Formula, Space group, System, Functional, Remark, Result, measured
YScInN₃, "P3m1, #156", +1.5% shear strain between [11-20] and [1-100], PBE, -, calculated bandgap energy 1.1 eV, -
NiCu3TlAs10, R3m, -, PBE, -, atomic volume 23 Å^3/atom, -
cubic scandium nitride, -, "-3% biaxial strain in the (001) plane, other dimensions held", PET-OMat-S (machine-learned potential), -, strain energy 34.54 meV/atom; mean in-plane stress (negative in compression) -17.40 GPa, -
Sb₄SSe₅, -, ultrathin sheet, PBEsol, -, conduction-band effective mass 0.12 m_0, -
rubidium nickel chloride, "P6₃/mmc, #194", -3% biaxial strain in the (0001) plane, PBEsol, without LO-TO splitting, highest phonon wavenumber at q = 0 (without LO–TO splitting) 302 cm-1, -
TaMo₃S₈, "Imm2, #44", +0.5% uniaxial strain along [010], GFN1-xTB (tight binding), -, electronic density of states near the Fermi level (within about 0.4 eV) 0.320 states/eV per atom, -
CoNi₃Al₄, "R3̄m, #166", -, SCAN, -, electronic density of states near the Fermi level (within about 0.2 eV) 0.495 states/eV per atom, -
Ru₂PtNiSi₄, "Pm, #6", -, PBEsol, -, electronic density of states near the Fermi level (within about 0.2 eV) 0.212 states/eV per atom, -
BN, F-43m, -1.6% biaxial strain in the (001) plane, PBE, -, static dielectric constant ε0 7, "unstrained BN (F-43m): static permittivity = 7.1 (300 K, infrared reflectivity)"
W₃MoTe₈, "Pm, #6", -, PBE+D3(BJ), -, lattice parameter a 6.274 Å; b lattice parameter 3.481 Å; lattice constant c 13.41 Å; calculated density 9.458 g/cc; mean nearest-neighbour distance 2.736 Å; lattice parameter β (conventional cell) 90.05 °, -
gallium phosphide, "R3̄m, #166", -1.5% biaxial strain in the (0001) plane, PBEsol, -, lattice parameter a 3.770 Å; lattice constant c 19.16 Å; calculated density 4.253 g/cc; mean nearest-neighbour distance 2.272 Å; smallest first-neighbour distance of gallium 2.345 Å; longest Ga–neighbour distance in the first coordination sphere 2.444 Å, "unstrained GaP (zinc-blende, F-43m): density = 4.129 g/cm³ (X-ray density from lattice constant)"
LiFeS₂O₈, "C2/m, #12", -, PBEsol, -, atomic volume 11 Å^3/atom, -
Eu2MgO3, Immm, -, PBEsol, -, ΔHf -2.7 eV/atom, -
MgZn₂O₃, "Cm, #8", -, HSE06@PBE, -, calculated bandgap energy 3.2 eV, "MgZn2O3 (alloy, P63mc): band gap = 3.99 eV (film, optical transmission)"
hexagonal germanium dioxide, -, "+1.5% uniaxial strain along [1-100], other dimensions held", WC, -, strain energy 0.549 meV/atom; uniaxial stress σ (positive in tension) 0.843 GPa, -
Sn₂TeS, "P4/mmm, #123", -, r2SCAN, -, ΔHf -0.2 eV/atom, -
HfTi₃O₈, "Cm, #8", +2.4% biaxial strain in the (001) plane, GFN1-xTB (tight binding), doubtful, hole conductivity effective mass (directional harmonic mean) 3.458 m_0; strain energy 9.527 meV/atom; mean in-plane stress (negative in compression) 5.387 GPa, -
B2 PdIn, -, "-1.5% uniaxial strain along [001], other dimensions held", PET-MAD-S 1.6 (machine-learned potential), -, strain energy 1.604 meV/atom; uniaxial stress σ (positive in tension) -1.954 GPa, -
LiAuO, "Fddd, #70", -, optB88-vdW, doubtful: it relaxed to a cell whose proportions differ from the given one's by over 8%, conduction-band effective mass 1.07 m_0, -
Mn₃FeNi₄, "P4/mmm, #123", +1% biaxial strain in the (001) plane, PET-OMat-S (machine-learned potential), -, atomic volume 12 Å^3/atom, -
Fe2CoNi, R-3m, -, PBEsol, doubtful, spin polarization near the Fermi level -45.37 %, -
GdIr₃, "R3̄m, #166", -, SCAN, -, electronic density of states near the Fermi level (within about 0.4 eV) 0.821 states/eV per atom; spin polarization near the Fermi level 2.53 %; maximum atom-resolved spin moment 6.905 μ_B, -
Rb2Mg8YLuSb8, C2/m, +2% biaxial strain in the (001) plane, PBEsol, -, lattice parameter a 15.53 Å; b lattice parameter 9.502 Å; lattice constant c 11.14 Å; calculated density 4.480 g/cc; mean nearest-neighbour distance 2.925 Å; smallest first-neighbour distance of magnesium 2.807 Å, -
zincblende indium phosphide, -, +1% biaxial strain in the (001) plane, GW (G₀W₀@PBE), -, calculated bandgap energy 0.9 eV, unstrained InP (F-43m): band gap = 1.42 eV